DFT results

[r2SCAN+D3(BJ)] BaBi₂O₄ (barium bismuth oxide) [No. 12]: calculated lowest direct band-gap energy E_dir = 3.110 eV
[PET-OMat-S (machine-learned potential)] AuCu3 [Pmmm] (remark: without LO-TO splitting): highest-frequency Γ mode without LO–TO splitting = 217 cm^-1
[r2SCAN+SOC] WRh₃ intermetallic [No. 194]: mean density of states in a window of roughly ±0.2 eV centred on EF = 0.733 states/eV per atom
[PBEsol] hexagonal Gd₂O₃: volume per atom = 13.9 Å3/atom; vs expt.: Gd2O3 (Ia-3): volume 15.80 Å³/atom (293 K, diffraction)
[MACE-MPA-0 (machine-learned potential)] CaAl₃Ge (calcium aluminum germanide) [No. 1], neutral Al vacancy (site 2 of 3), supercell size: 25 atoms, reference: pure elements (remark: doubtful): E_f = 0.30 eV
[LAK] ScRh₂Pt intermetallic [No. 123]: mean density of states in a window of roughly ±0.4 eV centred on EF = 0.838 states/eV per atom
[HSEsol] Fe₃Al₂Ge (iron aluminum germanide) [No. 194], (101̄0) facet, film thickness 12.6 Å: mean density of states in a window of roughly ±0.2 eV centred on EF = 0.327 states/eV per atom, spin polarisation near the Fermi level = -20.65 %, maximum spin magnetic moment on a single atom = 2.837 μ_B
[HISS] β-HgS [No. 216]: calculated largest eigenvalue gap in the neighborhood of the Fermi level = 0.817 eV, calculated energy of the lowest unoccupied state relative to the highest occupied state = 0.817 eV; vs expt.: HgS (F-43m): optical gap 0.54 eV (film, absorption edge from transmission and reflection)